Simulation summary

With r2SCAN, we obtain for triclinic Mg$_{4}$Ge$_{4}$SN$_{7}$ [P1] (middle dopant pair) a calculated widest gap near the Fermi level of 1.915 eV and a calculated gap between filled and empty levels of 0.915 eV.
With PBE, we obtain for neutral Al on the Ga site in CuAu-ordered AlGaAs$_{2}$ [P$\bar{4}$m2] (supercell of 32 atoms) a calculated widest gap near the Fermi level of 0.959 eV and a calculated gap between filled and empty levels of 0.959 eV.
In experiments on Si0.5Ge0.5 (alloy, amorphous), the optical gap is 1.45 eV (film, hydrogenated a-Si,Ge:H, about 50 at.% Ge, glow discharge, Tauc plot). With PBEsol, we obtain for Bi incorporated on the Ge sublattice (site 4 of 4) in triclinic SiGe [P1] (1 in every 16 substituted) a calculated widest gap near the Fermi level of 0.239 eV and a calculated gap between filled and empty levels of 0.000 eV.
Calculations on a neutral Al-on-In antisite in In2GaAlAs4 [P-42m] (32-atom cell) with PBE0@PBE yield a calculated widest gap near the Fermi level of 1.287 eV and a calculated gap between filled and empty levels of 1.287 eV.
Calculations on monoclinic PdSeO$_{4}$ [C2/c] with rSCAN yield a calculated widest gap near the Fermi level of 1.644 eV and a calculated gap between filled and empty levels of 1.644 eV.
Calculations on Li2ZrWO6 [R3] with vdW-DF-C09 yield a calculated widest gap near the Fermi level of 3.030 eV and a calculated gap between filled and empty levels of 3.030 eV.
Calculations on a neutral vacant P site in rhombohedral InGaPAs [R3m] (supercell of 28 atoms) with WC yield a calculated widest gap near the Fermi level of 0.654 eV and a calculated gap between filled and empty levels of 0.000 eV.
With PBE, we obtain for neutral interstitial Cs in trigonal Cs$_{2}$AgCrCl$_{6}$ [P$\bar{3}$m1] (supercell of 30 atoms) a calculated widest gap near the Fermi level of 0.632 eV and a calculated gap between filled and empty levels of 0.632 eV.
Calculations on MnNiTi2O6 [R3] with LDA (remark: doubtful) yield a calculated widest gap near the Fermi level of 0.444 eV.
Calculations on Sb incorporated on the Se sublattice (site 5 of 5) in trigonal CuBi$_{2}$LaSe$_{5}$ [P3m1] (1 in every 20 substituted) with HSEsol yield a calculated widest gap near the Fermi level of 0.453 eV and a calculated gap between filled and empty levels of 0.000 eV.
Calculations on a neutral Na vacancy in NaBH4 [P42/nmc] (24-atom cell) with PBE0@PBE yield a calculated widest gap near the Fermi level of 3.846 eV, a calculated gap between filled and empty levels of 2.862 eV, a net spin moment of the cell of 1 μB and a largest spin moment on one atom of 0.075 μB.
With RPBE+D3, we obtain for Li2CdGeO4 [C2221] a calculated widest gap near the Fermi level of 2.605 eV and a calculated gap between filled and empty levels of 2.605 eV.
Calculations on cubic SrF$_{2}$ [Fm$\bar{3}$m] with LDA yield a calculated widest gap near the Fermi level of 6.659 eV and a calculated gap between filled and empty levels of 6.659 eV.
With WC, we obtain for a neutral Sb vacancy in a sheet of BiSbSe3 (35-atom cell) a calculated widest gap near the Fermi level of 0.842 eV and a calculated gap between filled and empty levels of 0.000 eV.
Calculations on trigonal GaAlN$_{2}$ [P3m1] with PBE0@PBE yield a calculated widest gap near the Fermi level of 4.656 eV and a calculated gap between filled and empty levels of 4.656 eV.
When undoped CdCr2S4 (Fd-3m) is measured, the optical gap is 1.57 eV (optical absorption edge at room temperature). Calculations on Co incorporated on the Cr sublattice in CdCr$_{2}$S$_{4}$ thiospinel (25% Co doping) with PBE+U yield a calculated widest gap near the Fermi level of 0.758 eV and a calculated gap between filled and empty levels of 0.758 eV.